1. rhombohedral Sc$_{4}$RuCu$_{2}$Ga (R$\bar{3}$m, No. 166), Ge$_\text{Ga}$, substitution level 1/4: BEEF-vdW energy of substitution -0.35 eV
2. orthorhombic CsIO$_{3}$ (caesium iodate) (Pmn2$_{1}$, No. 31): HSE06 calculated band-gap energy 4.48 eV [experimental value: CsIO3 (R3m): band gap = 4.2 eV (powder)]
3. tetragonal Ti$_{3}$RuPd$_{4}$ (P4/mmm, No. 123), neutral Ti$_\text{Ru}$, 32-atom supercell, elemental reference states: r2SCAN ΔE$_{f}$ 1.53 eV
4. orthorhombic Cd$_{3}$Hg$_{2}$SeTe$_{4}$ (Imm2, No. 44): PBEsol mean atomic volume 33.1 Å³/atom
5. RbSnCl3 (R-3): r²SCAN+D3(BJ)-ATM calculated maximum gap around the Fermi energy 4.135 eV, calculated electronic gap between occupied and empty levels 4.135 eV
6. orthorhombic PtAu$_{5}$Cu$_{6}$ (Immm, No. 71), neutral V$_\text{Cu}$ (next to 6 Au, 4 Cu and 2 Pt), 36-atom simulation cell: HISS DOS within ~0.4 eV of E$_{F}$ 0.183 states/eV per atom
7. Sb2Se3 (P21/m), Br substituting for Se (site 3 of 3), 1 in 24: r2SCAN (remark: doubtful: the cells may differ in a second way, such as a distortion that only some of them made, so their differences needn't come from the stated change) energy of substitution -0.49 eV
8. (100) tetragonal Nb$_{2}$TiMoC$_{4}$ surface (I$\bar{4}$m2, No. 119), film thickness 8.8 Å: PBEsol work function 3.82 eV
9. hexagonal La$_{3}$CuSiS$_{7}$ (P6$_{3}$, No. 173), As$_\text{S}$ (site 3 of 3), substitution level 1/28: r2SCAN total magnetic moment per cell 1 μB, largest on-site spin moment 0.318 μB
10. cubic Pd$_{2}$AgSn (Fm$\bar{3}$m, No. 225): PBEsol DOS within ~0.4 eV of E$_{F}$ 0.392 states/eV per atom, Voigt–Reuss–Hill shear modulus 24.41 GPa, E$_{VRH}$ 69.60 GPa, stiffness matrix element C11 158.7 GPa, stiffness matrix element C12 154.7 GPa, stiffness matrix element C44 72.05 GPa
11. monoclinic Ga$_{4}$AlAsSb$_{4}$ (Cm, No. 8): LAK calculated maximum gap around the Fermi energy 0.807 eV, calculated electronic gap between occupied and empty levels 0.807 eV
12. RhSrNaF6 (P312), La-on-Sr substitution, 25% La doping: r²SCAN+rVV10 total magnetic moment per cell 1 μB, largest on-site spin moment 0.388 μB
13. rhombohedral Mg$_{2}$ZrTiO$_{6}$ (R3, No. 146): HSE06 formation energy from the elements -3.19 eV per atom
14. rhombohedral RbAlC$_{2}$O$_{6}$ (R$\bar{3}$, No. 148), neutral V$_\text{Al}$, 40-atom simulation cell: r2SCAN total magnetic moment per cell 3 μB, largest on-site spin moment 0.224 μB
15. rhombohedral LaPdAuAg (R3m, No. 160), neutral V$_\text{Pd}$, 32-atom supercell, elemental reference states: PBEsol ΔE$_{f}$ 0.82 eV
16. orthorhombic Nb$_{2}$Mo$_{3}$Si$_{10}$ (Fmmm, No. 69), neutral Mo$_\text{Nb}$, 45-atom simulation cell: r2SCAN mean outward displacement of first-shell atoms from the defect site -0.024 Å, maximum atomic displacement in the host lattice 0.034 Å
17. Mg2MnGaN4 (Pmn21), (010) surface, 11.4 Å film: r2SCAN surface energy per unit area 1.38 J m-2
18. cubic ZrRh$_{2}$Cu (Fm$\bar{3}$m, No. 225), Co$_\text{Cu}$, substitution level 1/8: r2SCAN (remark: doubtful: the run may have ended in a false, metastable or unconverged electronic or spin state) DOS within ~0.4 eV of E$_{F}$ 0.649 states/eV per atom, spin polarization near E$_{F}$ -12.94 %, total magnetic moment per cell 3.865 μB, largest on-site spin moment 2.371 μB
19. triclinic ZnIn$_{3}$AsTe$_{4}$ (P1, No. 1), Ga$_\text{Zn}$, substitution level 1/4: PET-OMAD-S (machine-learned potential) energy of substitution 0.16 eV
20. BaMgPt2Al (I-4m2): PET-OMAD-S (machine-learned potential) formation energy from the elements -0.78 eV per atom
21. rhombohedral Mg$_{5}$ZnO$_{6}$ (R32, No. 155), neutral Mg$_\text{Zn}$, 48-atom simulation cell: M05-2X calculated maximum gap around the Fermi energy 7.970 eV, calculated electronic gap between occupied and empty levels 7.970 eV
22. tetragonal Sr$_{2}$Cu$_{4}$SnGe$_{3}$ (P$\bar{4}$m2, No. 115), neutral Cu$_\text{Sn}$, 40-atom supercell, elemental reference states: PBEsol ΔE$_{f}$ 0.69 eV
23. (101) tetragonal Ti$_{4}$IrCo surface (P4/mmm, No. 123), film thickness 11.5 Å: r2SCAN surface energy per unit area 2.52 J m-2
24. (001) orthorhombic LaPdIn$_{2}$ surface (Cmcm, No. 63), film thickness 11.2 Å: SevenNet-0 (machine-learned potential) surface energy per unit area 0.73 J m-2